DFT results

## CdZn5O6 (#157), neutral O vacancy (V(O)) (site 3 of 3), 36-atom cell
HSE06 results
computed widest gap near the Fermi level: 2.311 eV
computed gap between filled and empty levels: 2.311 eV

## ScNi2AsO6 (R3), neutral Ni vacancy (site 2 of 2), 40-atom cell
r²SCAN results
computed widest gap near the Fermi level: 1.591 eV
computed gap between filled and empty levels: 0.000 eV

## Mg3Cd3Se4Te2 (#156)
HSE06 results
computed widest gap near the Fermi level: 1.419 eV
computed gap between filled and empty levels: 1.419 eV

## ZnV2O6 (#38), neutral O vacancy (Vac(O)) (1-fold site), 36-atom cell
PBEsol results
remark: doubtful: the moment doesn't fit the electron count, so bands are partly filled on this k-mesh
computed widest gap near the Fermi level: 0.721 eV
computed gap between filled and empty levels: 0.000 eV
observed: undoped ZnV2O6 (C2/m): band gap 2.09 eV (powder, diffuse reflectance)

## CaCu2S2 (P-3m1), As substituting for S, 1 in 18
HSE06 results
computed widest gap near the Fermi level: 2.141 eV
computed gap between filled and empty levels: 0.000 eV

## AgBSe2, substitutional Al on the B site (Al(B)) in a sheet, 1 in 8
HSE06 results
computed widest gap near the Fermi level: 2.483 eV
computed gap between filled and empty levels: 2.483 eV

## Ca2GeO4 (#70), substitutional In on the Ge site (In(Ge)), 1 in 4
v2-sregTM results
computed widest gap near the Fermi level: 3.155 eV
computed gap between filled and empty levels: 0.034 eV

## Cu2ZnSiS4 (#31), substitutional Pb on the Zn site (Pb(Zn)), 1 in 4
r²SCAN results
computed widest gap near the Fermi level: 1.740 eV
computed gap between filled and empty levels: 1.740 eV
observed: undoped Cu2ZnSiS4 (orthorhombic, wurtzite-derived, Pmn21): band gap 3.25 eV